Calculated properties

GGA-PBE gives trigonal Al3P2Sb (P3m1, no. 156) a theoretical Eg^dir of 0.653 eV. GW (G0W0@PBE) predicts that monoclinic ordered Sc0.25In0.25Al0.5N (P2/m, no. 10) has a theoretical Eg^dir of 3.001 eV. When unstrained MgTe (β, wurtzite, P63mc) is measured, the band gap is 3.49 eV (direct). GW (G0W0@PBE) predicts that wurtzite MgTe (P63mc) (+4.5% biaxial strain in the (10-10) plane, other dimensions held) has a theoretical Eg^dir of 3.139 eV. When unstrained CsCl (Pm-3m) is measured, the band gap is 8.3 eV. GW (G0W0@LDA) gives cubic CsCl (Pm-3m, no. 221) (biaxial ε∥ = -1.5%, (110) plane) a theoretical Eg^dir of 7.664 eV. DFT-LDA gives monoclinic AlSc2N3 (C2/c, no. 15) (biaxial ε∥ = +1.5%, (100) plane) a theoretical Eg^dir of 1.423 eV. HSE gives trigonal Pb2CdTe3 (P-3m1, no. 164) a theoretical Eg^dir of 1.240 eV. GGA-PBEsol gives tetragonal Lu2CH2 (I-4m2, no. 119) (fixed Y2CH2 cell) a theoretical Eg^dir of 1.486 eV. GGA-PBE gives SrCa3O4 (R-3m) a theoretical Eg^dir of 3.761 eV. DFT-LDA predicts that trigonal GaAl5N6 (P31m, no. 157) (-1.5% uniaxial strain parallel to [0001]) has a theoretical Eg^dir of 3.786 eV. HSE06@PBE gives cubic TaZrCaKO6 (F-43m, no. 216) (at a pressure of 8 GPa) a theoretical Eg^dir of 4.693 eV. r²SCAN predicts that hexagonal TiLa2N2S2 (P-6m2, no. 187) (fixed La2ZrN2S2 cell) has a theoretical Eg^dir of 0.227 eV. In the lab, Rh2S3 (orthorhombic, Pbcn) at ambient pressure shows a band gap of 0.8 eV (thermal gap). vdW-DF gives Rh2S3 (R-3c) (at 6 GPa) a theoretical Eg^dir of 0.609 eV. GW (G0W0@PBEsol) gives hexagonal ordered Ga0.5Sc0.5N (P-6m2, no. 187) a theoretical Eg^dir of 1.203 eV. When BN (hexagonal layered, P63/mmc) is measured, the smallest direct gap is 6.36 eV (film, 300 K, photocurrent excitation spectroscopy). GW (G0W0@PBEsol) predicts that w-BN (-2.4% uniaxial strain parallel to [1-100]) has a theoretical Eg^dir of 10.20 eV. r²SCAN gives an atomically thin sheet of GeSb2Te4 a theoretical Eg^dir of 0.606 eV. HSE06@PBE predicts that an atomically thin sheet of ZrSSe (fixed SnSSe cell) has a theoretical Eg^dir of 2.389 eV. r2SCAN+D3(BJ) gives tetragonal Al2LuLaO6 (I-42m, no. 121) (at a pressure of 3 GPa) a theoretical Eg^dir of 4.366 eV. Experiment gives SiC (cubic, F-43m) a smallest direct gap of 6.0 eV (300 K). AM05 gives 4H-SiC (starting from P63mc structure 2) a theoretical Eg^dir of 3.234 eV. WC predicts that tetragonal ordered Ba0.5Sr0.5HfO3 (P4/mmm, no. 123) has a theoretical Eg^dir of 3.774 eV. PBE0@PBE predicts that cubic Zr5SiN8 (F-43m, no. 216) has a theoretical Eg^dir of 2.731 eV. r²SCAN predicts that rhombohedral AlYO3 (R-3c, no. 167) has a theoretical Eg^dir of 5.714 eV. Experimentally, unstrained PbCsBrCl2 (alloy, Pnma) has a band gap of 2.88 eV. LDA (VWN) predicts that PbCsBrCl2 perovskite (P4/mmm, no. 123) (+2.25% uniaxial strain parallel to [001]) has a theoretical Eg^dir of 1.441 eV. HSE06+D3(BJ) predicts that orthorhombic BeSiN2 has a theoretical Eg^dir of 6.685 eV. GW (G0W0@PBE) predicts that orthorhombic ZnMg2O3 (Immm, no. 71) has a theoretical Eg^dir of 5.528 eV.